Calculated properties

Compound & Space group & Case & Theory & Remark & Result & measured \\
\hline
Nowotny–Juza lithium zinc nitride & - & +0.5% uniaxial strain along [111] & PBEsol & - & E(ε) − E(0) 0.107 meV per atom; uniaxial stress (tension positive) 0.937 GPa & - \\
L12 TaRh3 & - & +1.2% uniaxial strain along [001] & HSE06 & - & lowest zone-centre optic mode frequency (negative when imaginary) 120.8 cm-1 & - \\
TiNbSe4 & P2/m & +2% biaxial strain in the (001) plane & HSE06+D3(BJ) & without LO-TO splitting & highest-frequency Γ mode without LO–TO splitting 331 cm-1 & - \\
Ga7As6P & I-4m2 & - & PBEsol & - & bulk modulus 71 GPa & - \\
Al2GeTe & I-42d & +1.5% shear strain between [100] and [001] & PBEsol & doubtful & static k value 14 & - \\
Ta4Si3GeS4 & I-42m & - & rVV10 & - & formation energy -0.5 eV per atom & - \\
K2RbNbO4 & I-4 & - & LDA & doubtful: it includes the strain energy of another functional's geometry & formation energy -2.4 eV per atom & - \\
LaCuGa2Al & Imm2 & on the lattice of LaPtGa2Al & optB88-vdW & - & calculated Eg 0.0 eV & - \\
WV2TaC4 & R3m & - & r2SCAN & - & formation energy -0.4 eV per atom & - \\
In3GaP3As & Pm & at 6 GPa & N12-SX & - & calculated Eg 1.9 eV & - \\
RhPdCuAl & F-43m & at 12 GPa & SOGGA & - & V/N 12 Å³ per atom & - \\
Ga2Al & C2/m & - & r2SCAN & - & V/N 17 Å³ per atom & - \\
rhombohedral perovskite LaCuO3 & - & +1.2% uniaxial strain along [0001] & PBEsol & - & V/N 11 Å³ per atom & unstrained LaCuO3 (R-3c): volume 11.54 Å³/atom (diffraction) \\
ScInGa2N4 & P2/m & +2% uniaxial strain along [001] & r2SCAN & - & unit-cell parameter a 5.409 Å; cell parameter along the b axis 3.112 Å; c-axis lattice parameter 5.504 Å; ρ 6.797 g/cm³; ⟨dNN⟩ 2.172 Å; min. N–1NN distance 2.119 Å & - \\
K2Mg3PbP4 & C222 & - & PBEsol & - & lowest zone-centre optic mode frequency (negative when imaginary) 50.28 cm-1 & - \\
ordered Zr0.5Ti0.5C & P4/mmm & - & WC & - & density of states within about 0.2 eV of the Fermi energy 0.162 states/eV per atom; mean carrier speed at the Fermi energy 4.949 10⁵ m/s & - \\